pyroxmangite (MnSiO3) (P-1): theory against experiment

### Volume
| source | value | notes |
|---|---|---|
| r2SCAN+U | 11.59 Å³/atom | calculated |
| experiment | 11.60 Å³/atom | diffraction |